According to HISS+SOC, AlSbSSe$_3$ (space group P1, No. 1) has a theoretical energy band gap of 2.72 eV. According to optB88-vdW, Sc3SnP2 (space group P63/mmc) has a volume per atom of 20.8 Å3/atom. According to AM05, Ti3NiS6 (space group R-3) (+3% uniaxial strain along [1-100], other dimensions held) has a density of states N(E) averaged over approximately E$_F$ ± 0.2 eV of 0.371 states/eV per atom. According to MACE-MPA-0 (machine-learned potential), Pt$_6$Ti$_2$B (space group Fm-3m, No. 225) has a modulus of rigidity (Hill average) of 32.48 GPa, an E$_{Hill}$ of 92.64 GPa, a C$_{11}$ of 296.7 GPa, a C$_{12}$ of 164.4 GPa, a C$_{44}$ of 19.30 GPa and a Poisson's ratio (Hill) of 0.426. According to MVS, PdAg2Cu3Sn6 (space group P3m1) has a density of states N(E) averaged over approximately E$_F$ ± 0.4 eV of 0.329 states/eV per atom. According to r2SCAN, Co2WSi3 (space group P-4m2) (+0.8% biaxial strain in the (001) plane) has a theoretical energy band gap of 0.34 eV. At the r2SCAN+SOC level, Ni$_2$IrTa (space group P4/mmm, No. 123) shows a density of states N(E) averaged over approximately E$_F$ ± 0.2 eV of 0.360 states/eV per atom. According to PBEsol, ZrScB4 (space group P6/mmm) has a volume per atom of 10.0 Å3/atom. According to r2SCAN, Co$_2$BaSi (space group Pmmn, No. 59) has a lattice parameter a of 4.091 Å, a b-axis lattice constant of 6.788 Å, a density ρ of 5.644 g cm⁻³ and an average nearest-neighbor distance ⟨d$_{NN}$⟩ of 2.529 Å. At the OFR2 level, Hf$_5$C$_4$O (space group Immm, No. 71) shows a volume per atom of 12.2 Å3/atom. According to HSE06, In$_3$ZnCo$_4$ (space group P4/mmm, No. 123) has a formation enthalpy of 0.37 eV/atom. At the HSEsol level, hexagonal LiO (space group P63/mmc) (started as P63/mmc) shows a theoretical energy band gap of 4.25 eV. In experiments on LiO (P63/mmc), the optical gap is 3.0 eV (powder, 295 K, UV/Vis diffuse reflectance). According to SevenNet-0 (machine-learned potential), GaPu (space group I4/mmm, No. 139) (+1.5% uniaxial strain along [110]) (remark: doubtful) has an E$_{strain}$ of 1.394 meV per atom and a longitudinal stress in uniaxial tension (+) or compression (−) of 1.291 GPa. At the PBEsol level, AlTi$_2$C MAX phase (+3% biaxial strain in the (10-10) plane) shows a volume per atom of 14.3 Å3/atom. According to HSE06, Pd2CoNiSb8 (space group P-1) has a theoretical energy band gap of 0.00 eV. According to r2SCAN, ordered InSb$_{0.2}$As$_{0.8}$ (space group I4/mmm, No. 139) (at 1 GPa) has a volume per atom of 23.7 Å3/atom. At the r2SCAN level, SrMnNiSi2 (space group C2) (on the lattice of SrMnNiGe2) shows a net spin moment of 0.52 μB/atom. According to WC, double perovskite RuLa$_2$LiO$_6$ (+2.4% biaxial strain in the (001) plane) has a largest atomic spin magnetic moment of 1.803 μ_B. Experiment gives unstrained RuLa2LiO6 (P21/c) an ordered moment of 2.2 μB (powder, for Ru, neutron diffraction). According to PBEsol, Sn$_2$AuSr (space group Cmcm, No. 63) has a volume per atom of 26.9 Å3/atom. At the MS1 level, SnHgNa$_2$S$_2$Te$_2$ (space group Fmm2, No. 42) shows a theoretical E$_g$^dir of 0.513 eV. According to AM05, Ag2InBS4 (space group I-4) has an effective mass of electrons of 0.17 m0. According to PBEsol, CoNi4 (space group I4/m) (+3% shear strain between [110] and [001]) has a density of states N(E) averaged over approximately E$_F$ ± 0.2 eV of 1.320 states/eV per atom, a spin polarization near the Fermi level of -74.80 %, a largest atomic spin magnetic moment of 1.708 μ_B, an E$_{strain}$ of 4.642 meV per atom and a shearing stress of 4.787 GPa. At the HSE06 level, TlCdF3 (space group Pm-3m) (remark: doubtful: two programs disagree under PBEsol) shows a theoretical energy band gap of 5.47 eV. At the N12 level, BiGaNb$_6$ (space group Pm-3, No. 200) (remark: doubtful: the cell is unstable against strain in DFT) shows a polycrystalline P-wave velocity of 5.075 km s⁻¹, an isotropic aggregate V$_S$ of 2.470 km s⁻¹ and a Debye temperature derived from elastic moduli of 315.6 K. At the HSE06 level, Au4CdHgBr8 (space group Amm2) (on the lattice of Ag4CdHgBr8) shows a theoretical E$_g$^dir of 2.029 eV and a 50th-percentile optical transition energy of 6.932 eV. At the r2SCAN+rVV10 level, Cu$_3$GeTe$_2$ (space group P6$_3$/mmc, No. 194) shows a volume per atom of 19.8 Å3/atom. According to PBEsol, Ni$_3$Cu$_2$Co$_2$ (space group R3m, No. 160) (on the lattice of Co2Pd2Ni3) has an average nearest-neighbor distance ⟨d$_{NN}$⟩ of 2.515 Å and a ⟨d⟩ from the Cu site to its 12 NNs of 2.582 Å. According to r2SCAN+D3(BJ), monoclinic ScCsH2P2O8 (space group P2_1/c) (+1.5% uniaxial deformation along [100]) (remark: doubtful) has an orientationally averaged effective hole mass (harmonic average) of 2.909 m0. According to r2SCAN, In$_2$AgAuNi (space group P3m1, No. 156) (-2% uniaxial strain along [11-20]) has a volume per atom of 19.0 Å3/atom. At the PBEsol level, MgB$_2$S$_4$ (space group I4/m, No. 87) shows a minimum optical phonon frequency ω$_{min}$ at the Γ point (imaginary modes negative) of 54.82 cm^-1, a direction-averaged optical dielectric constant of 5.721, a zero-frequency electronic refractive index (directional average) of 2.392 and a birefringence n$_∥$ − n$_⊥$ relative to the optic axis of 0.253. According to r2SCAN, Au$_2$MnSc (space group P4/mmm, No. 123) (on the lattice of ScMnPt2) has a net spin moment of 0.87 μB/atom. According to r2SCAN, AuAg$_7$ (space group C2/m, No. 12) has a Debye temperature derived from elastic moduli of 212.9 K.